Calculated properties

Calculations on CoPt<sub>2</sub>Al<sub>4</sub> in R-3m with DFT (PBEsol) yield a lowest optical phonon at the zone centre (negative if imaginary) of 80.64 cm⁻¹. Calculations on Cs<sub>2</sub>TlCl<sub>5</sub> in I4mm with DFT (PBEsol) yield a lowest optical phonon at the zone centre (negative if imaginary) of 20.28 cm⁻¹, a mean electronic relative permittivity of 2.948 and a long-wavelength refractive index (mean over directions) of 1.717. Calculations on Ga<sub>2</sub>AlP<sub>3</sub> in I-4m2 (under 6 GPa) with DFT (r2SCAN) yield a lowest optical phonon at the zone centre (negative if imaginary) of 101.5 cm⁻¹, a mean lattice thermal conductivity at 300 K of 60.56 W/(m K), a lattice thermal conductivity across the c axis at 300 K of 64.62 W/(m K) and a mean lattice thermal conductivity at 300 K with a single isotope of each element of 62.45 W/(m K). Calculations on C15 ZrCo2 in Fd-3m (+1.6% uniaxial strain along [001]) with hybrid DFT (HSE06) yield a density of states within about 0.2 eV of the Fermi level of 0.865 states/eV per atom. With DFT (r2SCAN), we obtain for HfNbN<sub>2</sub> in P-6m2 ((1+1) SL) a resistivity from phonons at 300 K (in the basal plane) of 48.80 μΩ cm, a resistivity from phonons at 300 K (along c) of 22.18 μΩ cm, an electron-phonon coupling constant λ of 0.592 and an electrons' mean free path at 300 K of 4.355 nm. Calculations on B19 TiAu (biaxially strained by +1.5% in the (001) plane) with DFT (r2SCAN) yield a lattice constant a of 4.676 Å, a lattice constant b of 3.006 Å, a lattice constant c of 4.875 Å, a density of 11.87 g/cm³, a mean distance to the nearest neighbour of 2.842 Å and a shortest distance from Au to its first shell of neighbours of 2.842 Å. As measured, TiAu (Pmma) has a = 4.6, b = 2.93, c = 4.85 Å (powder, X-ray diffraction, on the paper's own axes). Calculations on CsRbAu<sub>2</sub>H<sub>6</sub> in I-4m2 with DFT (r2SCAN) yield a volume of 17.6 Å³ per atom. Calculations on ordered InAs<sub>0.75</sub>P<sub>0.25</sub> in Cm with DFT-LDA yield an energy of formation of -0.20 eV per atom.